Computed values

When CoAg$_{18}$N$_{6}$Se$_{5}$O$_{18}$ [P3, #143] is calculated with r2SCAN, the V/N is 15 A^3/atom. We ran r2SCAN+D4 on melonite (NiTe$_{2}$) and found that its V/N is 23 A^3/atom. Measurements on it find a volume of 22.94 Å³/atom (diffraction). We ran r2SCAN+rVV10 on rock salt YP [Fm$\bar{3}$m, #225] and found that its V/N is 23 A^3/atom. When YP (Fm-3m) is measured, the volume is 22.69 Å³/atom (diffraction). We ran r2SCAN+rVV10 on CdC6H6O6N2·5H2O [C2/c] and found that its V/N is 9 A^3/atom. In the lab, it shows a volume of 9.24 Å³/atom (293 K, diffraction). When Ir$_{4}$Ru$_{5}$ [R$\bar{3}$m, #166] is calculated with r2SCAN, the V/N is 14 A^3/atom. When orthorhombic RuMoP is calculated with r2SCAN+rVV10, the V/N is 13 A^3/atom. When ordered Hf$_{0.5}$Zr$_{1.5}$C [R$\bar{3}$m, #166] is calculated with r2SCAN, the V/N is 17 A^3/atom. When Zr$_{3}$GeAs$_{5}$ [Pm, #6] is calculated with r2SCAN, the V/N is 19 A^3/atom. When InZr$_{3}$N [Pm$\bar{3}$m, #221] is calculated with r2SCAN, the V/N is 18 A^3/atom. We ran r2SCAN on Ti16N15 [Im-3m] (no spin) and found that its V/N is 10 A^3/atom. We ran r2SCAN+U on Ca2V3O9 [Cc] and found that its V/N is 12 A^3/atom. When AgBaSeF [P4/nmm, #129] is calculated with r2SCAN+rVV10, the V/N is 22 A^3/atom. We ran r2SCAN on Cu$_{3}$Mn [Pm$\bar{3}$m, #221] and found that its V/N is 12 A^3/atom. When Sn$_{3}$Te$_{4}$ [R$\bar{3}$m, #166] is calculated with r2SCAN+rVV10, the V/N is 32 A^3/atom. We ran r2SCAN on monoclinic NaCaPt<sub>2</sub>Ge (sodium calcium platinum germanide) [Cc, No. 9] and found that its V/N is 20 A^3/atom. When Zn$_{3}$Cs$_{2}$Te$_{4}$ [Ibam, #72] is calculated with r2SCAN, the V/N is 35 A^3/atom.